Calculated properties

With r2SCAN meta-GGA, we obtain for cubic AsAuMg (space group F-43m) a volume of 20.1 Å³ per atom.
Calculations on triclinic Ag2Se3Si (space group P1) with HSE06 hybrid DFT yield a calculated least direct gap of 2.33 eV.
With HSE06 hybrid DFT, we obtain for FeSi4P4 (space group P1) a calculated band gap of 1.85 eV. When it is measured, the band gap is 1.18 eV (powder, diffuse reflectance).
With DD-r2SCANH with spin-orbit coupling, we obtain for trigonal potassium aluminium molybdate (space group P-3m1) a calculated band gap of 7.25 eV.
Calculations on Si: the Si(001) surface with 6 O added, structure 6d1ec9 with r2SCAN meta-GGA yield an energy from the start of -8.18 eV.
With r2SCAN meta-GGA, we obtain for trigonal platinum dibismuthide (space group P-3m1) a net magnetic moment of 0.00 μB per atom.
With r2SCAN+rVV10, we obtain for a monoclinic CsF3Tl2(101) slab (space group P21/m) a surface energy of 0.23 J/m².
With r2SCAN meta-GGA, we obtain for tetragonal FLuS (space group I4/m) a formation energy of -3.13 eV per atom.
With r2SCAN meta-GGA, we obtain for LuYV2O8 (space group I-4m2) a formation energy of -3.27 eV per atom.
Calculations on BAs grown in a hydrogen ambient (10^0 bar, 825 °C, anion share 1) with Be at a doping level of 10^19.2 cm⁻³ and given a post-growth anneal at 575 °C with VASP (PBEsol) yield a log10 of the holes per cm³ of 19.20, an acceptor level of 0.0454 eV and a supersaturation of -0.231 eV.
Calculations on the (001) surface of Th2COF2 (space group P2/m) with HSE06, with the vacuum from r2SCAN+rVV10 yield an ionisation energy by HSE06 of 3.45 eV and an electron affinity by HSE06 of 1.13 eV.
With r2SCAN meta-GGA, we obtain for LaOsGe (space group P4/nmm) a formation energy of -0.55 eV per atom.
With r2SCAN meta-GGA, we obtain for a cubic magnesium dioxide(100) slab (space group Pa-3) a surface energy of 1.04 J/m².
Calculations on rhombohedral ordered LaGa0.5Al0.5O3 (space group R-3) with r2SCAN meta-GGA (remark: without LO-TO splitting) yield a highest zone-center phonon frequency of 745 cm⁻¹.
With r2SCAN meta-GGA, we obtain for tetragonal Co2Ge2Sm (space group I4/mmm) a formation energy of -0.56 eV per atom.
With HSE06 hybrid DFT, we obtain for YAgTe2 (space group Pnma) a calculated least direct gap of 1.98 eV.